DFT results

Q: What does DD-RSH-CAM with spin-orbit coupling give for cristobalite-type BAsO4 in I-4?
A: The calculated band gap E_g is 9.54 eV.

Task: estimate the DFT (r2SCAN) result for ordered Hf0.5Zr0.5CuGa in Pmc21.
Answer: mean specific surface energy of the Wulff polyhedron 1.81 J/m², percentage area of the main crystallographic form in the equilibrium habit 38 %, ECS flatness 1.13, crystal elongation from the Wulff construction 1.04, Wadell sphericity of the Wulff polyhedron 0.95 and ΔE_f (5 nm particle) -0.243 eV/atom

Q: What does a learned potential (on structures that it relaxed and DFT didn't) give for zinc metagermanate ilmenite (ion: Cu, by: interstitial, directions: 1)?
A: The lowest barrier to long-range interstitial Cu migration from a machine-learned interatomic potential is 0.985 eV.

Q: What does r²SCAN+rVV10 give for the (001) surface of InBi in P4/nmm?
A: The electron work function is 4.46 eV.

Task: estimate the HSE06+D3 result for GaAlN2 in P3m1.
Answer: mean atomic volume 10.6 Å³/atom

Q: What does HSE06+D3 give for Cs4Sb2O5 in Cm?
A: The mean atomic volume is 25.8 Å³/atom.

When SrGeO3 (Pm-3m) is measured, the bulk modulus is 194 GPa (powder X-ray diffraction in a diamond anvil cell).
Task: estimate the r²SCAN+rVV10 result for SrGeO3 (strontium germanate) in P21/c.
Answer: bulk modulus 79 GPa

Task: estimate the r²SCAN+rVV10 result for MnZr3Se8 in R-3m.
Answer: magnetic moment per atom 0.26 μB per atom

Task: estimate the DFT (r2SCAN) result for the (001) surface of tetragonal scheelite bismuth vanadate.
Answer: r2SCAN-calculated energy of nondissociative adsorption of H2 -0.06 eV

Task: estimate the DFT (r2SCAN) result for the (111) surface of Co2VAl in Fm-3m.
Answer: surface formation energy 3.08 J/m²

Task: estimate the r²SCAN+rVV10 result for AgCd3(H2PO3)8·4H2O in P1.
Answer: modulus of rigidity 16 GPa and elastic modulus 43 GPa

Task: estimate the r²SCAN+rVV10, without spin-orbit coupling, over all directions result for Zn2TaN3 in Cmc21.
Answer: electron effective mass 0.79 m_e